{"formula": "Pb2TiRuO6", "sg": "P4/mmm, #123", "xc": "DFT-LDA", "average volume per atom [Å³ per atom]": 11.7}
{"formula": "willemite-II Si3N4", "xc": "GGA-PBEsol", "average volume per atom [Å³ per atom]": 9.6, "measured": "Si3N4 (P63/m): volume = 10.40 Å³/atom (295 K, diffraction)"}